Calculated properties

## Fe1 Mn1 Ni2 [Pmmm, orthorhombic], sheared by +2.4% between the [010] and [001] axes
DFT (PBEsol) results
remark: not the ground state
total magnetic moment per atom: 1.22 μB/atom

## cubic lead(II) titanate [Pm-3m, cubic], initial space group: Pm-3m
DFT (PBEsol) results
volume per atom: 12.0 Å³ per atom
expt.: PbTiO3 (P4mm): volume = 12.62 Å³/atom (298 K, diffraction)

## Ga2 N1 P1 [P3m1, trigonal], P3m1-ordered, unlike-pair fraction 25%
DFT (PBE) results
lattice parameter a: 3.561 Å
lattice constant c: 11.73 Å
calculated density: 4.756 g cm⁻³
mean nearest-neighbor separation: 2.104 Å

## Al5 Cr1 [R-3c, rhombohedral]
PET-OMat-S (machine-learned potential) results
elastic constant C44: 76.10 GPa

## Au4InAg [R3], +2% biaxial strain in the (0001) plane
DFT (PBEsol) results
εzz (z normal to the (0001) plane): -2.393 %

## Ge1 Si1 [P-3m1, trigonal], +2.4% (0001) biaxial strain, out-of-plane dimension fixed
GFN1-xTB (tight binding) results
strain energy per atom: 14.20 meV atom⁻¹
half-trace of the in-plane stress tensor (compression negative): 3.807 GPa

## Hf1 Se1 Te1 [P-3m1, trigonal], sheared by +2.25% between the [1-100] and [11-20] axes
DFT (PBE) results
density of states N(E) averaged over approximately EF ± 0.4 eV: 0.235 states/eV per atom

## S3 Se1 Sn1 V1 [P2_1/m, monoclinic], +1.5% strain applied along the [001] axis
PBE+D3(BJ) results
lattice parameter a: 6.362 Å
length of lattice vector b: 3.462 Å
lattice constant c: 11.23 Å
calculated density: 4.632 g cm⁻³
mean nearest-neighbor separation: 2.436 Å
shortest Sn–neighbor distance in the first coordination shell: 2.541 Å

## Cu6SeS5 [P3m1]
DFT (PBEsol) results
density of states N(E) averaged over approximately EF ± 0.4 eV: 0.307 states/eV per atom

## Hg6SeS2Te3 [P31m]
SevenNet-0 (machine-learned potential) results
K0: 36 GPa

## Al1 N2 W1 [Pmm2, orthorhombic]
PET-OMat-S (machine-learned potential) results
formation energy: -0.38 eV per atom

## Nb1 Se8 W3, ultrathin sheet
DFT (PBE) results
E_vac − EF: 5.28 eV

## Ba1 K1 Nb1 O6 Zr1 [F-43m, cubic], under biaxial strain of +0.8% in the (001) plane
DFT (PBEsol) results
static k value: 284.8

## FeB-type titanium monosilicide [Pnma, orthorhombic]
DFT (PBE) results
volume per atom: 14.9 Å³ per atom

## Cd1 Mg1 O6 Sn2 [R3, rhombohedral], +1% strain applied along the [1-100] axis
DFT (PBEsol) results
electron band mass: 0.22 m0

## cubic ZrO2 [Fm-3m]
PBE0@PBE results
theoretical E_gap: 6.08 eV
expt.: band gap = 5.8 eV (cubic fluorite, indirect)

## Si5 Sn3 [P3m1, trigonal]
PET-OMAD-S (machine-learned potential) results
K0: 63 GPa

## ZrTi3O8 [P3m1]
DFT-LDA results
remark: doubtful: it includes the strain energy of another functional's geometry
formation energy: -3.23 eV per atom

## γ-tellurium(IV) oxide, under biaxial strain of -1.5% in the (001) plane
MACE-MPA-0 (machine-learned potential) results
strain energy per atom: 1.172 meV atom⁻¹
half-trace of the in-plane stress tensor (compression negative): -0.746 GPa

## pyrochlore cadmium pyroantimonate
MACE-MPA-0 (machine-learned potential) results
formation energy: -1.51 eV per atom

## orthorhombic nickel monogermanide [Pnma, orthorhombic], under biaxial strain of -1.6% in the (100) plane
DFT (PBEsol) results
theoretical E_gap: 0.00 eV

## S1 Se2 Te1 Zn4 [P3m1, trigonal]
DFT-LDA results
theoretical direct gap Eg,dir: 0.394 eV

## Hf2 O6 Pb1 Sr1 [Amm2, orthorhombic]
MACE-MPA-0 (machine-learned potential) results
formation energy: -3.14 eV per atom

## BN [Fmm2], -2.4% biaxial strain in the (010) plane
HSE06@PBE results
theoretical direct gap Eg,dir: 6.109 eV
expt.: BN (hexagonal (layered), P63/mmc): smallest direct gap = 6.42 eV (film, 300 K, photocurrent excitation spectroscopy)

## 27R-SiC [R3m], -0.75% uniaxial strain along [1-100]
GFN1-xTB (tight binding) results
theoretical direct gap Eg,dir: 3.103 eV
expt.: unstrained SiC (cubic, F-43m): smallest direct gap = 6.0 eV (300 K)

## S1 Se3 W2, ultrathin sheet, uniaxial strain of +1% parallel to the shortest primitive vector
DFT (PBE) results
electron band mass: 0.34 m0

## zinc monoxide (ZnO) [F-43m, cubic], under biaxial strain of -1% in the (111) plane
PET-MAD-S 1.6 (machine-learned potential) results
strain energy per atom: 1.987 meV atom⁻¹
half-trace of the in-plane stress tensor (compression negative): -2.603 GPa

## Ge1 Hf5 N8 [Pm, monoclinic]
DFT (PBEsol) results
remark: doubtful
electron band mass: 0.45 m0

## Al1 As1 B1 N1 [P-6m2, hexagonal], under biaxial strain of +1% in the (0001) plane
PBE+D3(BJ) results
volume per atom: 15.4 Å³ per atom

## hafnium(IV) silicate (HfSiO4) [Cmmm, orthorhombic]
PBE+U results
hole effective mass mh* harmonically averaged over directions: 1.714 m0

## Cd4 S3 Se1 [Amm2, orthorhombic], -1.5% strain applied along the [010] axis
DFT (PBE) results
distance from Cd to its farthest first-shell neighbor: 2.654 Å
average lateral strain: 0.526 %

## O6 Pb1 Sr1 Ti2 [P4/mmm, tetragonal], under biaxial strain of -0.5% in the (001) plane
r2SCAN meta-GGA results
εzz (z normal to the (001) plane): 0.359 %